Simulation summary

According to DFT (r2SCAN), SrCuSeF in P4/nmm has a K0 of 66 GPa.
According to r²SCAN+rVV10, Li2Ac2Sn3 in Cmcm has a shear modulus μ of 35 GPa and a Young's modulus (Y) of 84 GPa.
At the DFT (r2SCAN) level, NbGeSb in P4/nmm shows a magnetic moment of 0.00 μB/atom.
According to DFT (r2SCAN), TlAgTe in Pnma has a high-frequency dielectric constant ε∞ (r2SCAN) of 15.29.
According to DFT (r2SCAN), the (130) Ti3ZnO surface in Cmcm has an adsorption energy of intact H2 (r²SCAN) of -0.52 eV.
At the DFT (r2SCAN) level, Hf2NiAl8 in P4/mmm shows a D_calc of 5.88 g/cm³, a ΔE vs. competing phases of 26 meV atom⁻¹, an atomisation energy per atom of 4.63 eV/atom and a density of states at the Fermi level of 0.37 per eV per atom.
As measured, SrMgF4 (P21) has a volume of 13.31 Å³/atom (298 K, diffraction). According to DFT (r2SCAN), SrMgF4 in P21 has a volume of 13.2 Å³/atom.
According to hybrid DFT (HSE06), Cu2BeSnS4 in I-4 has an enthalpy of formation of -0.63 eV/atom.
At the DFT (r2SCAN) level, Gd3InO6 in Ia-3 shows a magnetic moment of 0.00 μB/atom.
At the DFT (r2SCAN) level, the (11-23) Zn3Ga2Se6 surface in R3 shows a surface energy per unit area of 0.46 J/m².
According to band alignment (HSE06, as a correction to r²SCAN+rVV10), the (11-1) ordered CuGaTe0.5Se1.5 surface in C2 has a HER driving force of conduction-band electrons at pH 7 from HSE06 of -0.11 eV, an E(O₂/H₂O) − EV (HSE06, pH 7) of 0.23 eV and a lower of the HER and OER driving forces at pH 7 for the most stable facet (HSE06) of -0.11 eV.
At the DFT (r2SCAN) level, the (10-14) Ta4V9 surface in R-3m shows a surface energy per unit area of 2.64 J/m².